First-principles data

Compound; Symmetry; Case; measured; Method; Remark; Result
B1-molybdenum mononitride; -; -; -; r2SCAN+SOC; -; density of states within about 0.4 eV of the Fermi level 0.803 states/eV per atom
cubic Ti2Ir; Fd-3m; +2.4% (111) biaxial strain, out-of-plane dimension fixed; -; r²SCAN; -; "density of states within about 0.4 eV of the Fermi level 1.109 states/eV per atom; energy relative to the unstrained cell 20.94 meV/atom; mean in-plane stress, positive in tension 8.571 GPa"
tetragonal Pb2ZnGe2O7; P-421m; P = 6 GPa; -; PBEsol; -; volume 14 Å³ per atom
rhombohedral LiNi4Sb2; R-3m; -; -; PBEsol; -; volume 15 Å³ per atom
tetragonal CaAuCd3; I4mm; -; -; PET-OMat-S (machine-learned potential); without LO-TO splitting; highest zone-center phonon frequency 144 cm⁻¹
tetragonal InGaSb2; P4/mmm; -; -; SCAN; doubtful: it includes the strain energy of another functional's geometry; formation energy 0.0 eV per atom
monoclinic NbNO2F6; C2/m; P = 1 GPa; -; HSE06+D3; -; "lattice constant b 6.071 Å; density 3.110 g/cm³; mean distance to the nearest neighbour 1.661 Å"
tetragonal Cs2InH4F; P4/mmm; -; -; r²SCAN; -; "onset of strong absorption (10 per μm) 4.313 eV; reflectance at 589 nm 7.746 %; refractive index at 589 nm 1.771; extinction coefficient at 589 nm 0.005; refractive index at 193 nm 1.688; extinction coefficient at 193 nm 0.817"
CuS; P63mc; -; -; r²SCAN; -; "density of states within about 0.2 eV of the Fermi level 0.763 states/eV per atom; mean Fermi velocity 4.371 10⁵ m/s; energy relative to the C2/m structure -62.92 meV/atom"
Cu3InSn3Bi; Pmm2; at 4.5 GPa; -; mBEEF; doubtful: the k-mesh, or the interpolation on it, may be too coarse; density of states within about 0.2 eV of the Fermi level 0.337 states/eV per atom
tetragonal Al3N2As; I-4m2; -1.5% equibiaxial strain in (001); -; HSE06; -; calculated band gap 0.0 eV
cubic AuIn2; Fm-3m; -; -; HISS+SOC; -; "density of states within about 0.2 eV of the Fermi level 0.273 states/eV per atom; mean Fermi velocity 13.45 10⁵ m/s"
tetragonal Rh2CoGe; I4/mmm; -; -; PET-OMat-S (machine-learned potential); -; "shear modulus (Hill average) 59.44 GPa; Young's modulus (Hill average) 160.7 GPa; elastic constant C11 223.0 GPa; elastic constant C12 135.2 GPa; elastic constant C13 174.4 GPa; elastic constant C33 234.5 GPa"
orthorhombic V2MoO8; Cmm2; +0.75% uniaxial strain parallel to [100]; -; HSE06; -; calculated band gap 2.0 eV
tetragonal Pt4In3Ga; I4/mmm; -; -; optPBE-vdW; -; density of states within about 0.2 eV of the Fermi level 0.402 states/eV per atom
body-centered cubic argon; -; P = 2 GPa; Ar (solid, Fm-3m) at ambient pressure: band gap = 14.17 eV (exciton absorption spectrum); HISS; -; calculated smallest direct gap 11.50 eV
triclinic TeSe3O; P1; -; -; TASK; -; calculated band gap 1.6 eV
tetragonal LaTa2Sn2; I4/mmm; fixed LaTa2Ge2 cell; -; HSE06; -; calculated band gap 0.0 eV
triclinic C7H7ClO4; P-1; +3% equibiaxial strain in (010); unstrained C7H7ClO4 (P-1): volume = 10.36 Å³/atom (120 K, diffraction); r2SCAN+D3(BJ); -; volume 10 Å³ per atom
InGa3AsSb3; Amm2; -; -; PBEsol; -; formation energy -0.1 eV per atom
monoclinic Pd4In3Sn2; C2/m; -; -; PBEsol; -; density of states within about 0.2 eV of the Fermi level 0.369 states/eV per atom
monoclinic WMnSe4; C2/m; -; -; LDA; -; "density of states within about 0.2 eV of the Fermi level 0.656 states/eV per atom; spin polarisation near the Fermi level -1.23 %; largest spin moment on one atom 2.457 μB"
rhombohedral Zr3TaV8; R3m; -; -; r²SCAN; -; calculated band gap 0.0 eV
trigonal LuZrSbO6; P312; fixed LaZrSbO6 cell; -; SevenNet-l3i5 (machine-learned potential); -; "shear modulus (Hill average) 46.74 GPa; Young's modulus (Hill average) 118.7 GPa; elastic constant C11 195.0 GPa; elastic constant C12 80.23 GPa; elastic constant C13 38.04 GPa; elastic constant C33 113.5 GPa"
cubic germanium(IV) sulfide; Pa-3; -; -; r²SCAN; -; density of states within about 0.4 eV of the Fermi level 0.314 states/eV per atom
triclinic Sr2CaGa2P4; P1; uniaxial strain ∥ [100]: +1.5%, transverse dimensions constant; -; r²SCAN; -; calculated smallest direct gap 1.552 eV
trigonal Cd3Ag2Zn2P4; P-3m1; -; -; vdW-DF-cx; -; density of states within about 0.4 eV of the Fermi level 0.239 states/eV per atom
Mo4IrRhCu2; P4/mmm; -4.5% biaxial strain in the (001) plane; -; GAM; -; volume 14 Å³ per atom
tetragonal LaCdIn5; P4/mmm; -; -; BEEF-vdW; -; volume 29 Å³ per atom
trigonal VTi2Si3C6; P3m1; P = 6 GPa; -; PBEsol; -; volume 11 Å³ per atom
orthorhombic Ba2SrY3Ag3In3; Imm2; -; -; BLYP; doubtful: it includes the strain energy of another functional's geometry; formation energy -0.3 eV per atom
monoclinic ZrHf3Si3Ge; Pm; fixed ZrTi3Si3Ge cell; -; revTPSS; -; calculated band gap 0.0 eV